Computed values

When CoAl (P-6m2) is calculated with DFT (PBE), the volume is 12.3 Å³/atom. When half-Heusler TiCoSb (uniaxial strain ε = +1.2% along [110]) is calculated with DFT (LDA), the energy relative to the unstrained cell is 1.526 meV/atom and the uniaxial stress, positive in tension is 2.431 GPa. We ran r2SCAN+D3(BJ) on orthorhombic Ta2NbBiO10 (Amm2) (remark: doubtful: it includes the strain energy of another functional's geometry) and found that its formation energy is -2.30 eV/atom. When PdSe2 (Pa-3) (+1.5% biaxial strain in the (110) plane) is calculated with PET-OMAD-S (machine-learned potential), the volume is 19.6 Å³/atom. Experiment gives unstrained PdSe2 (Pbca) a volume of 21.20 Å³/atom (diffraction). When a 2D sheet of C (uniaxially strained by +3% along a shortest lattice vector, transverse dimensions unchanged) is calculated with GFN1-xTB (tight binding), the lowest optical phonon at the zone centre (negative if imaginary) is 782.2 cm⁻¹. When cubic NbFeSb (F-43m) is calculated with r2SCAN+rVV10, the bulk modulus is 182 GPa. We ran LDA (VWN) on trigonal GaAlAsSb (P3m1) (remark: doubtful: the gap is so narrow that the bands may be crossed or inverted) and found that its theoretical band gap is 0.02 eV. We ran HSE06@PBE on orthorhombic WMo3S8 (Pmm2) (under biaxial strain of +2% in the (010) plane) and found that its theoretical band gap is 1.07 eV. We ran CHGNet 0.3.0+D3(BJ) (machine-learned potential) on Ga4TeSe2S (R3m) (+2.4% biaxial strain in the (0001) plane, other dimensions held) and found that its energy relative to the unstrained cell is 4.625 meV/atom and its mean in-plane stress, positive in tension is 1.399 GPa. When trigonal CsRbZrF6 (P-3m1) (P-3m1-ordered, unlike-pair fraction 100%) is calculated with DFT (PBE), the volume is 19.9 Å³/atom. We ran DFT (PBE) on trigonal Sc3AlN4 (P3m1) (constrained to the In3AlN4 lattice) and found that its shear modulus (Hill average) is 57.03 GPa, its Young's modulus (Hill average) is 145.3 GPa, its elastic constant C11 is 195.9 GPa, its elastic constant C12 is 73.81 GPa and its elastic constant C13 is 66.12 GPa. We ran DFT (r2SCAN) on WRu3O8 (Pmmm) (+1% biaxial strain in the (001) plane, other dimensions held) and found that its mean distance to the nearest neighbour is 1.966 Å, its shortest distance from Ru to its first shell of neighbours is 1.965 Å and its longest distance from Ru to its first shell of neighbours is 2.044 Å. We ran DFT (LDA) on orthorhombic NbV (Cmmm) (+2.25% shear deformation between [100] and [001]) and found that its density of states within about 0.2 eV of the Fermi level is 1.588 states/eV per atom and its mean Fermi velocity is 4.040 10⁵ m/s. When tetragonal CSi7 (I-42m) is calculated with DFT (PBE), the volume is 17.4 Å³/atom. When InGa3Al2N6 (R3) (+3% biaxial strain in the (0001) plane) is calculated with DFT (PBEsol), the hole mass (harmonic mean over directions) is 0.474 m_e, the energy relative to the unstrained cell is 24.14 meV/atom and the mean in-plane stress, positive in tension is 10.67 GPa. When trigonal CdMn2Te3 (P3m1) (uniaxial strain ε = +1% along [0001]) is calculated with DFT (PBE), the mean transverse strain is -0.342 %. We ran DFT (PBE) on tetragonal Ba2ZrTiO6 (P4/mmm) (under biaxial strain of -2.25% in the (001) plane) and found that its strain normal to the (001) plane is 1.524 %. We ran rev-vdW-DF2 on orthorhombic PbMgSSe (Amm2) and found that its density is 5.725 g/cm³, its mean distance to the nearest neighbour is 2.688 Å, its lattice constant a is 4.191 Å, its lattice constant b is 4.010 Å, its lattice constant c is 11.82 Å and its mean distance from the Mg site to its 5 nearest neighbours is 2.833 Å. We ran HSE06+D3(BJ) on orthorhombic Zn2SeTe (Pmn21) and found that its theoretical band gap is 1.87 eV. As measured, ZnSe0.5Te0.5 (alloy, F-43m) has a band gap of 2.12 eV. When orthorhombic W3MoO12 (Pmm2) is calculated with DFT (r2SCAN), the formation energy is -2.24 eV/atom. When tetragonal SnWTe8 (P422) is calculated with hybrid DFT (HSE06) (remark: doubtful: the step to a band edge, which was taken from another method's bands, may not hold here), the theoretical band gap is 0.00 eV. We ran PBE+U on K2VOF5 (C2/c) and found that its formation energy is -2.98 eV/atom. When orthorhombic MoAl (Cmmm) is calculated with DFT (PBEsol), the volume is 15.0 Å³/atom. We ran vdW-DF-C09 on rhombohedral VWC2 (R-3m) and found that its density of states within about 0.2 eV of the Fermi level is 0.515 states/eV per atom and its mean Fermi velocity is 5.738 10⁵ m/s. When Pb3CdTe4 (I4/mmm) is calculated with DFT (PBEsol), the volume is 31.9 Å³/atom. When rhombohedral Al2PBr (R-3m) (pressure: 2 GPa) is calculated with DFT (r2SCAN), the density of states within about 0.2 eV of the Fermi level is 0.403 states/eV per atom. We ran MACE-MPA-0 (machine-learned potential) on Al5NP4 (R3m) and found that its shear modulus (Hill average) is 39.70 GPa, its Young's modulus (Hill average) is 105.3 GPa, its elastic constant C11 is 151.9 GPa, its elastic constant C12 is 77.75 GPa, its elastic constant C13 is 63.78 GPa and its elastic constant C33 is 200.1 GPa. We ran DFT (PBE) on tetragonal PdNi3 (P4/mmm) (under uniaxial strain of -3.6% in the [110] direction, other dimensions fixed) and found that its mean distance to the nearest neighbour is 2.478 Å, its shortest distance from Ni to its first shell of neighbours is 2.420 Å and its longest distance from Ni to its first shell of neighbours is 2.649 Å. We ran DFT (PBE) on orthorhombic W2GeSi3 (Imma) (pressure: 1.5 GPa) and found that its density of states within about 0.4 eV of the Fermi level is 0.170 states/eV per atom. When SiGe5N8 (Pm) (+1.5% uniaxial strain along [001], other dimensions held) is calculated with DFT (PBEsol), the energy relative to the unstrained cell is 2.612 meV/atom and the uniaxial stress, positive in tension is 4.612 GPa. We ran DFT (LDA) on trigonal AgCu (P3m1) (under biaxial strain of -1.5% in the (11-20) plane) and found that its volume is 13.5 Å³/atom. We ran DFT (PBEsol) on chalcopyrite LiInSe2 (I-42d) and found that its formation energy is -0.84 eV/atom.